PmCu2BS4 in P3121, (10-14) surface; r2SCAN meta-GGA; E_surf 0.62 J m⁻²
monoclinic GeV₂O₆ in C2/m; r²SCAN+U; E_f -2.24 eV/atom
tetragonal V₂CaO₆ in I4mm, (100) face; r2SCAN meta-GGA; E_surf 0.52 J m⁻²
cubic Ga₃Er in Pm-3m; r2SCAN meta-GGA; modulus of rigidity (G) 41 GPa; modulus of elasticity in tension 104 GPa
tetragonal GaBa₃Te₄I in I4/mcm, (101) face; r2SCAN meta-GGA (remark: perhaps lowered by a distortion); E_surf 0.31 J m⁻²
cubic SnPtMgLi in F-43m; r2SCAN meta-GGA; modulus of rigidity (G) 44.8 GPa; modulus of elasticity in tension 117 GPa
cubic InZnNi₂ in Fm-3m; GGA-PBEsol; net magnetic moment μ 0.00 μB per atom
ε-Bi₂O₃ in Pccn, (120) face; r²SCAN+rVV10; E_surf 0.50 J m⁻²
monoclinic BeYSiN₃ in Cc; r2SCAN meta-GGA; mass density 4.08 g/cm3; decomposition energy (negative if stable) 85 meV/atom; E_coh 5.99 eV/atom
NbGaSi in Cmcm, gap: HSE06; Meep, on r²SCAN+D4; mask ΔBF between two pitches 7.8 nm; image contrast of the mask's dense lines 91.4 %
tetragonal In₂NiO₄ in P4₁22; r²SCAN+U; maximum on-site magnetic moment 1.70 μ_B; saturation magnetic polarisation J_s 0.00 T; magnetic energy difference ΔE = E_other − E_FM (lowest-energy other order) -2 meV per magnetic atom
Na5Nd4Ge4O16F in I-4; r2SCAN meta-GGA; mass density 5.06 g/cm3; decomposition energy (negative if stable) 4 meV/atom
tetragonal ZnLa₂CsTe₄I in I4/mcm, temperature: 900, bands: hse06, doping: 19; Boltzmann transport at a constant relaxation time (r²SCAN's bands fitted to HSE06's, with spin-orbit coupling); S (n_e = 10¹⁹ cm⁻³, T = 900 K, constant τ) -361 μV K⁻¹; electron inertial (conductivity) effective mass at 900 K for n = 10¹⁹ cm⁻³ 0.57 mₑ; Fermi surface complexity factor at an electron concentration of 10¹⁹ cm⁻³ and 900 K 0.9; n-type PF_max (900 K, τ = 10 fs) 16.4 μW/(cm K²); maximum n-type power factor along the best axis at 900 K (τ = 10 fs) 24.8 μW/(cm K²); n-type power factor anisotropy at 900 K (best-axis peak over worst-axis value at the same doping) 29.3
trigonal Ti₃Mg₂O₈ in P31c; r²SCANh; computed E_gap 4.28 eV
rhombohedral Sn₃Ir₄LaSb₉ in R3, temperature: 300; Boltzmann equation in r²SCAN+rVV10; direction-averaged lattice contribution to the thermal conductivity at 300 K from Boltzmann transport theory at the r2SCAN level 2.91 W m⁻¹ K⁻¹; minimum principal component of κ_ph(300 K) from the BTE at the r²SCAN level 2.88 W m⁻¹ K⁻¹; anisotropy factor κ_lat(max)/κ_lat(min) at T = 300 K from the BTE with the r2SCAN meta-GGA 1.03; average phonon broadening relative to mode frequency at 300 K from the BTE with the r2SCAN functional 0.99 %; fractional contribution of intermode tunnelling to κ_ph at T = 300 K from the phonon Boltzmann equation in r2SCAN 5.64 %
NiO in P-3m1; r²SCAN+U; cell volume per atom 10.1 Å^3/atom [observed: NiO (Fm-3m): volume 9.11 Å³/atom (diffraction)]
NdBN3H3 in P63/m; HSE06 hybrid DFT (remark: 4f levels left out); computed E_gap 3.79 eV
η-Mn₃N₂; r²SCAN+DMFT at 600 K; relative resistivity variation (assumed scattering rate 1/τ → 0.1/τ) 2 %; paramagnetic-state electron thermal conductivity at 600 K from dynamical mean-field theory 6.2 W m⁻¹ K⁻¹; DMFT-calculated S²/ρ in the PM phase at 600 K 0.8 μW/(cm K²)
hexagonal Mg₇Y in P-6m2; r2SCAN meta-GGA; net magnetic moment μ 0.00 μB per atom
AcThZn2SiAsO2 in P4mm; HSE06 hybrid DFT; E_f -1.87 eV/atom
rhombohedral TiZrCN in R3m; r2SCAN meta-GGA; bulk modulus 256 GPa
monoclinic InRbAs₄ in C2; r²SCAN+rVV10; E_f -0.35 eV/atom
TaOBr3 in P21/m; r²SCAN, of the electrons alone, at long wavelengths; Δn 0.230; refractive index 1.823
monoclinic GaHg₂MgCuTe₅ in C2; r2SCAN meta-GGA; modulus of rigidity (G) 17 GPa; modulus of elasticity in tension 46 GPa
tetragonal GaAgSi₂P₄ in I-4, carriers: holes, per-atom: 0.1; r2SCAN meta-GGA; anisotropic T_c at a doping of 0.1 holes per atom (r2SCAN) 8.1 K; e-ph coupling parameter for 0.1 doped holes per atom using the r²SCAN functional 0.85; ω_log (r2SCAN, 0.1 holes/atom) 14.0 meV
hexagonal Cu₅NaS₃ in P6₃22, (10-10) face; r²SCAN+rVV10; E_surf 0.56 J m⁻²
RhSiSe in Pbca; r²SCAN+rVV10; cell volume per atom 16.8 Å^3/atom
orthorhombic ZnSiN2 in Pna21, temperature: 300; r2SCAN meta-GGA; lattice contribution to the c-axis thermal conductivity at 300 K from Boltzmann transport theory at the r2SCAN level 59.75 W m⁻¹ K⁻¹
olivine-type Mg₂GeSe₄; r²SCAN with the gap of HSE06, with independent particles; film k at 248 nm 0.82; index of refraction of the film at 248 nm 3.00
hexagonal Pt₃Ti₅ in P6₃/mcm; GGA-PBEsol; cell volume per atom 16.0 Å^3/atom
cubic Cu₃Mn in Pm-3m; GGA-PBEsol; maximum spin polarization of the phonon-limited current over all directions 0.00 %; magnitude of the mean phonon-limited current spin polarization 0.00 %; intrinsic (phonon-limited) resistivity along the easy transport direction at 300 K 13.30 μΩ·cm
tetragonal Al₂TeO₆ in P4₂/mnm; HSE06 hybrid DFT; E_f -2.22 eV/atom